formula, space group, case, experimental value, theory, remark, result
alpha-LiFeO2-type InLiO2, -, +2% uniaxial strain along [001], -, PET-OMAD-S (machine-learned potential), -, cell volume per atom 11.1 Å^3/atom
Al2YLaO6, I-42m, -, -, GGA-PBEsol, -, ΔEf -3.43 eV per atom
SrCaFe4O8, Imm2, -, -, PBE+U, -, maximum atom-resolved spin moment 4.120 μ_B
h-BN, P6_3/mmc, +3% uniaxial strain along [11-20], "BN (hexagonal (h-BN), P63/mmc): smallest direct gap = 6.4 eV (film, 300 K, photocurrent spectroscopy)", HSE06@PBE, -, calculated Eg (direct) 4.684 eV
LiMnO2, P-1, -, "LiMnO2 (Pmmn): ordered moment = 3.69 μB (for Mn, 11 K, neutron powder diffraction)", HSE, -, maximum atom-resolved spin moment 3.714 μ_B
Sn2SSe, -, sheet, -, PET-OMat-S (machine-learned potential), without LO-TO splitting, maximum zone-center phonon frequency (no LO-TO splitting) 266 cm⁻¹
FeRhNi2, Pmm2, -, -, DFT-LDA, -, net magnetic moment μ 1.13 Bohr magnetons per atom
LaSi2TaO8, I-4m2, -, -, SevenNet-l3i5 (machine-learned potential), -, ΔEf -2.84 eV per atom
NiMnF4, Cmmm, -, -, LDA+U, not the ground state, net magnetic moment μ 1.17 Bohr magnetons per atom
GaFeTl2F7, Imma, -, -, r²SCAN, -, net magnetic moment μ 0.36 Bohr magnetons per atom
MgZnSiO4, C2/m, -1% uniaxial strain along [010], -, r²SCAN, doubtful, hole eff. mass (directional harmonic avg.) 3.236 m_e
Pt4GeV, P-6m2, +1.2% biaxial strain in the (0001) plane, -, r²SCAN, -, cell volume per atom 15.4 Å^3/atom
2H-SnS2, P-3m1, -, -, PET-OMat-S+D3(BJ) (machine-learned potential), -, elastic modulus C44 9.90 GPa; Poisson's ratio (Voigt–Reuss–Hill average) 0.248
ordered Cu2Cd0.5Zn0.5SnS4, P-42m, "+1% biaxial strain in the (001) plane, other dimensions held", -, GGA-PBEsol, -, average distance from each atom to its closest neighbor 2.334 Å; shortest Sn–neighbor distance in the first coordination shell 2.459 Å; first-shell Sn bond distance (max.) 2.460 Å
SnZrHfS6, P3m1, -, -, PBE+D3(BJ), -, hole eff. mass (directional harmonic avg.) 0.697 m_e
Sn2AuCu2Ag, I4mm, +2% biaxial strain in the (100) plane, -, GGA-PBE, -, cell volume per atom 19.2 Å^3/atom
Ba2InNbO6, P4/mmm, -, -, PET-OMat-S (machine-learned potential), without LO-TO splitting, maximum zone-center phonon frequency (no LO-TO splitting) 694 cm⁻¹
ZnPdMn2, P4/mmm, -, -, rVV10, -, density of states within about 0.4 eV of the Fermi energy 0.860 states/eV per atom; maximum atom-resolved spin moment 3.521 μ_B
Hf3GeO8, P2/m, at 3 GPa, -, GGA-PBE, -, cell volume per atom 11.8 Å^3/atom
CuCd2ZnO4, P3m1, -, -, SevenNet-l3i5 (machine-learned potential), -, ΔEf -0.91 eV per atom
CrKNa2F6, Fm-3m, -, -, MS2, -, net magnetic moment μ 0.30 Bohr magnetons per atom
SnNBr, -, two-dimensional structure, -, HSE06@PBE, -, E_vac − E_VBM 7.05 eV
spinel Cr2ZnO4, -, +1.2% biaxial strain in the (001) plane, -, rigid-ion Morse (force field), not the ground state, lowest optical phonon frequency at Γ (imaginary shown as negative) 153.1 cm⁻¹
ZrHfCN, P4/mmm, -, -, GGA-PBEsol, -, ΔEf -1.54 eV per atom